Task: estimate the r2SCAN result for Ca3Zn3Si (space group C2/m).
Answer: bulk modulus 46 GPa

Q: What does r2SCAN give for La8CoNiIr2 (space group No. 65)?
A: The bulk resistivity times mean free path along the axis where the product is largest is 34.8 ×10⁻¹⁶ Ω m².

Q: What does r2SCAN+rVV10 give for C26H22MnN12 (space group No. 2)?
A: The elastic tensor component C45 is 0.1 GPa, the elastic tensor component C46 is -1.0 GPa and the elastic tensor component C56 is -3.0 GPa.

Q: What does r2SCAN give for YMg11Au (space group No. 12)?
A: The number of electrons in occupied 4d states per Y atom is 2.7, the band center ε_4d − E_F of occupied Y states is -1.13 eV, the number of electrons in occupied 5d states per Au atom is 9.8 and the band center ε_5d − E_F of occupied Au states is -5.08 eV.

Task: estimate the r2SCAN result for Hf3PtAl3Si2 (space group No. 189).
Answer: spectral reflectance R(λ) at 450 nm 46 %, spectral reflectance R(λ) at 550 nm 56 %, spectral reflectance R(λ) at 633 nm 54 % and spectral reflectance R(λ) at 650 nm 53 %

Task: estimate the r2SCAN result for Ca2Pd4Sn3Bi (space group No. 115).
Answer: imaginary part of the interband dielectric function at 3 eV 6.0 and imaginary part of the interband dielectric function at 5 eV 6.9

Task: estimate the r2SCAN result for LaHfRh2 (space group No. 123).
Answer: mean imaginary dielectric constant ε₂ due to interband transitions at wavelengths of 800 to 2500 nm 35

Task: estimate the r2SCAN result for Eu3Ga4Ge6 (space group No. 12).
Answer: spectral reflectance R(λ) at 450 nm 54 %, spectral reflectance R(λ) at 550 nm 51 %, spectral reflectance R(λ) at 633 nm 50 % and spectral reflectance R(λ) at 650 nm 50 %

Q: What does r2SCAN give for Ni4Rh4Ga (space group I4/mmm)?
A: The g(E_F) is 1.26 per eV per atom.

Experiment gives LuPd3 (Pm-3m) a volume of 16.43 Å³/atom (diffraction).
Task: estimate the r2SCAN result for LuPd3 (space group Pm-3m).
Answer: volume per atom 16.6 Å³/atom

Q: What does r2SCAN give for Ag3Ga8 (space group No. 221)?
A: The bulk modulus is 67 GPa.

Task: estimate the r2SCAN+rVV10 result for Co3AuSb12 (space group R-3).
Answer: plasma energy ħω_p 2.45 eV, rms electron group velocity at E_F 3.55 ×10⁵ m/s, ρλ 31.7 ×10⁻¹⁶ Ω m², minimum plasma frequency 2.39 eV, maximum Drude plasma frequency 2.48 eV and electrical resistivity times electron mean free path (ρ·λ) for transport along the best axis 31.0 ×10⁻¹⁶ Ω m²